crystal, symmetry, expt., functional, remark, highest phonon wavenumber at q = 0 (without LO–TO splitting) [cm^-1]
GeMnNb, #189, -, r2SCAN, without LO-TO splitting, 300
BaGaWO5, C2/c, -, r2SCAN+U, has imaginary modes; without LO-TO splitting, 825
La₂MnO₆, #15, -, r2SCAN+U, without LO-TO splitting, 908
BiS₃Sb, #62, -, r2SCAN+rVV10, without LO-TO splitting, 327
BaCoO₆Te, #5, -, r2SCAN+U, without LO-TO splitting, 703
smithsonite (ZnCO3), R-3c, "highest zone-centre phonon 1408 cm⁻¹ (powder, Raman)", r2SCAN, without LO-TO splitting, 1417
CuRbS₄Sm₂, #63, -, r2SCAN, without LO-TO splitting, 324
CdCu₂Se₄Si, #121, -, r2SCAN, without LO-TO splitting, 406
zinc-blende manganese telluride, -, "MnTe (F-43m): highest zone-centre phonon 190 cm⁻¹ (film, 17 K, Raman scattering)", r2SCAN+rVV10, without LO-TO splitting, 191
La₂O₆SrZr, #146, -, r2SCAN, without LO-TO splitting, 622
cubic double perovskite lead scandium tantalate, -, highest zone-centre phonon 830 cm⁻¹ (Raman scattering), r2SCAN, has imaginary modes; without LO-TO splitting, 855
tantala (Ta₂O₅), #5, -, r2SCAN, has imaginary modes; without LO-TO splitting, 779
BaCa₂OSb₂Sr, #107, -, r2SCAN+rVV10, without LO-TO splitting, 305
GaO₃Y, #194, -, r2SCAN, without LO-TO splitting, 732
PtSe₄Te, #12, -, r2SCAN+rVV10, has imaginary modes; without LO-TO splitting, 223
elpasolite Cs₂ErF₆Na, -, -, r2SCAN, without LO-TO splitting, 482
Nb2Ru3Ge2, R3m, -, r2SCAN, without LO-TO splitting, 249
CoDy₃GaSe₇, #173, -, r2SCAN, without LO-TO splitting, 273
AlTe₃Y, #40, -, r2SCAN+rVV10, without LO-TO splitting, 339
F₇HfIn₃, #8, -, r2SCAN, has imaginary modes; without LO-TO splitting, 583
Se₄V₂Zr, #8, -, r2SCAN, without LO-TO splitting, 272
AsRuTe, #14, -, r2SCAN, without LO-TO splitting, 294
Na4MgSi2Se6, C2, -, r2SCAN, without LO-TO splitting, 532
AlNbO₆Ti, #102, -, r2SCAN, has imaginary modes; without LO-TO splitting, 844